Computed values

Crystal	Symmetry	Theory	Cell volume per atom [Å3/atom]	experimental value
Cr3Si	Pm-3n	LDA	10.8	volume 11.81 Å³/atom (diffraction)
tetragonal U3Si	-	PBE	19.2	volume 19.77 Å³/atom (diffraction)